Calculated properties

half-Heusler ScPtSb, neutral Pt_Sc center, 24-atom supercell, elemental reference states by MS2 (remark: doubtful: it includes the strain energy of another functional's geometry) → formation enthalpy 4.60 eV
rock-salt HfN [Fm-3m], (001) surface, 11.3 Å film by PBE → work function 2.32 eV; vs experimental value: HfN (Fm-3m): work function 3.7 eV
marcasite iron ditelluride, (010) surface plane, 18.8 Å thick film by PBE (remark: doubtful) → density of electronic states g(E) within roughly 0.2 eV on either side of the Fermi level 0.585 states/eV per atom
monoclinic ordered Sn0.25Si0.75O2 [C2, no. 5] by LDA → cell volume per atom 12.7 A^3/atom
monoclinic Pd7Ga3 [C2/m, no. 12], (010) surface plane, 8.2 Å thick film by PBE → surface energy γ 1.37 J/m2
trigonal In8Ga4PNSb10 [P3m1, no. 156] by PET-OMat-S (machine-learned potential) → maximum zone-centre vibrational frequency of the computational cell 539.8 cm⁻¹
delta′-dititanium nitride, P_N center, 1 of 10 replaced by vdW-DF-cx → density of electronic states g(E) within roughly 0.4 eV on either side of the Fermi level 0.541 states/eV per atom
Si2CGe [R3m], (11-20) surface, 8.8 Å film by r²SCAN (remark: doubtful: it includes the strain energy of another functional's geometry) → surface energy γ 1.23 J/m2
tetragonal ordered PbS0.5Se0.5 [P4/mmm, no. 123], (110) surface plane, 9.0 Å thick film by HSE06@PBE → EA 3.53 eV
awaruite (Ni3Fe) by LDA → density of electronic states g(E) within roughly 0.2 eV on either side of the Fermi level 0.824 states/eV per atom, spin polarization around the Fermi energy -59.79 %, highest spin magnetic moment among all atomic sites 2.798 Bohr magnetons; vs experimental value: ordered moment 2.97 μB (for Fe, neutron diffraction)
tetragonal WGeSi [P4/nmm, no. 129], (100) surface plane, 6.5 Å thick film by PBE → density of electronic states g(E) within roughly 0.2 eV on either side of the Fermi level 0.724 states/eV per atom
orthorhombic ZrP2 (zirconium diphosphide) [Pnma, no. 62], Hf_Zr center, 1 of 8 replaced by TPSS (remark: doubtful: it includes the strain energy of another functional's geometry) → substitutional energy 0.20 eV
monoclinic InGa5P3As3 [Cm, no. 8] by GFN1-xTB (tight binding) → bulk modulus K 65 GPa
B1 hafnium monocarbide, (001) surface plane, 18.6 Å thick film by PBE → work function 4.08 eV; vs experimental value: HfC (Fm-3m): work function 4.63 eV
Mo4GaS8 [F-43m] by r2SCAN+D3(BJ)-ATM → net spin moment 0.08 μB per atom
rhombohedral ordered AlAs0.25Sb0.75 [R3m, no. 160], (11-20) surface plane, 6.4 Å thick film by PBEsol (remark: doubtful) → work function 5.02 eV